According to r2SCAN, Ta2Ni3 in P4/nmm (+1% biaxial strain in the (001) plane) has a V/N of 13.6 Å^3/atom.
At the rVV10 level, C2H6Cd in P21/c (+4.5% shear strain between [010] and [100]) shows a m_e* of 0.89 mₑ.
At the HSE06 level, 3R-LaCuO2 ((11-20)-plane biaxial strain: +3%) shows a lattice parameter c of 17.55 angstrom, a density ρ of 5.196 g/cc, a mean nearest-neighbour (NN) spacing of 1.993 angstrom, a d_min(Cu–first shell) of 1.840 angstrom, a distance from Cu to its farthest first-shell neighbor of 1.840 angstrom and a perpendicular strain ε_⊥ along the (11-20) normal of -2.355 %. In experiments on unstrained LaCuO2 (delafossite, R-3m), a = 3.833, c = 17.092 Å.
At the r2SCAN level, BaGd2Se3 in C2/m ((100)-plane biaxial strain: +0.8%) shows a V/N of 28.1 Å^3/atom.
According to SevenNet-l3i5 (machine-learned potential), Pd2CuSn in P4/mmm has a V/N of 15.9 Å^3/atom.
At the PBEsol+DMFT level, RuAlO4 in P21/c shows a long-time d-shell moment in the paramagnet (maximum over sites) of 2.234 μ_B and a largest instantaneous d-electron local moment of 2.586 μ_B.
According to MS1, ordered HfVSi0.5Ge0.5 in Fmm2 (remark: doubtful: it includes the strain energy of another functional's geometry) has an E − E(Cmcm ordering) of -0.729 meV atom⁻¹.
At the PBEsol level, IrPt2Cu3 in Pmmm shows a density ρ of 16.20 g/cc, a mean nearest-neighbour (NN) spacing of 2.534 angstrom, a unit-cell edge length a of 2.687 angstrom, a b lattice parameter of 3.740 angstrom, a lattice parameter c of 7.883 angstrom and an average distance from the Ir site to its 12 nearest neighbors of 2.699 angstrom.
At the PBEsol level, V2Fe3Sn3 in Pmmm shows a magnetization M of 0.79 μB/atom.
According to r2SCAN, In3P2As in I-4m2 has a formation energy from the elements of -0.38 eV per atom.
According to PET-OMat-S (machine-learned potential), MgCeRu2P2 in P-3m1 has a V/N of 16.6 Å^3/atom.
At the B3PW91 level, C11H13ClN2O in P-1 (+1.5% uniaxial strain along [100]) shows a theoretical smallest valence-to-conduction band gap at the same k-point of 4.574 eV.
According to PBEsol, La5AuS8 in I-4 has a hole effective mass (harmonic mean over directions) of 0.966 mₑ.
At the LDA level, carbon diselenide in P42/mnm shows a ΔE relative to Pnma of 22.63 meV atom⁻¹.
According to BEEF-vdW, Mo4Ag3 in Fmmm (remark: doubtful: it includes the strain energy of another functional's geometry) has a formation energy from the elements of 0.48 eV per atom.
At the vdW-DF2 level, Ta2Ir5RuSi4 in I4/mmm shows a density of states within about 0.4 eV of the Fermi energy of 0.432 states/eV per atom.
At the r2SCAN level, wurtzite lithium bromide in P63mc (pressure: 3 GPa) shows a V/N of 22.6 Å^3/atom. In the lab, LiBr (Fm-3m) at ambient pressure shows a volume of 20.81 Å³/atom (diffraction).
At the PBEsol level, TiRh5Ni2 in I4/mmm shows a density of states within about 0.2 eV of the Fermi energy of 1.302 states/eV per atom.
At the PBEsol+SOC level, MnCo4Al5 in P4/mmm shows a density of states within about 0.2 eV of the Fermi energy of 0.473 states/eV per atom, a largest local magnetic moment (spin contribution) of 1.920 μ_B and a maximum on-site orbital magnetic moment (absolute value) of 0.018 μ_B.
According to B3PW91, KLaIn2Cl6 in R3 has a theoretical band gap of 5.04 eV.
At the HSEsol level, Ti3Ru3IrPt2Sn3 in Imm2 (uniaxial [100] strain of +2.25%) shows a strain energy per atom of 4.828 meV atom⁻¹ and a uniaxial tensile stress (negative in compression) of 4.619 GPa.
According to PBEsol, B20 manganese monosilicide has a unit-cell edge length a of 4.471 angstrom, a density ρ of 6.170 g/cc, a mean nearest-neighbour (NN) spacing of 2.260 angstrom, a d_min(Mn–first shell) of 2.260 angstrom and a distance from Mn to its farthest first-shell neighbor of 2.742 angstrom. Experiment gives it a = 4.558 Å (B20, powder, 298 K, XRD Rietveld refinement) and a density of 5.9 g/cm³ (cubic).
According to r2SCANh, Pb3S2Te in C2/c has a theoretical band gap of 1.17 eV.
According to r2SCAN, SC16 gallium arsenide ((001)-plane biaxial strain: +1.6%) has a strain energy per atom of 4.792 meV atom⁻¹ and an average in-plane stress (σ_xx + σ_yy)/2 (tensile > 0) of 2.267 GPa.
At the PBEsol level, chalcopyrite AgInS2 in I-42d shows a theoretical band gap of 0.25 eV. Experiment gives it a band gap of 1.87 eV (tetragonal chalcopyrite).
At the HSE06 level, CoTiN2 in P3m1 (remark: doubtful: a missing or small moment may come from starting with too little spin, or none) shows a theoretical band gap of 0.00 eV.
According to PBEsol, Lu4ScGa5 in P4/mmm has a V/N of 19.9 Å^3/atom.
According to HSE06, PbCd3Te4 in R3m has a theoretical band gap of 1.57 eV.
At the r2SCAN level, BaAgPS4 in I-4 (remark: doubtful: it relaxed to a cell whose proportions differ from the given one's by over 8%) shows a hole effective mass (harmonic mean over directions) of 1.998 mₑ and an optical transition energy (median) of 6.343 eV.
At the HSE06 level, CsAgAu2Se2 in C2/m shows a unit-cell edge length a of 10.31 angstrom, a b lattice parameter of 6.562 angstrom, a lattice parameter c of 6.200 angstrom, a density ρ of 6.295 g/cc, a mean nearest-neighbour (NN) spacing of 2.680 angstrom and a lattice parameter β (conventional cell) of 94.58 degrees.
At the MACE-MPA-0 (machine-learned potential) level, Sc4IrNi2Zn in R-3m (uniaxial [1-100] strain of -0.5%) shows a V/N of 16.9 Å^3/atom.
According to GW (G0W0@PBE), ordered Ge0.5Sn0.5O2 in C2 (pressure: 7.5 GPa) has a theoretical band gap of 3.10 eV.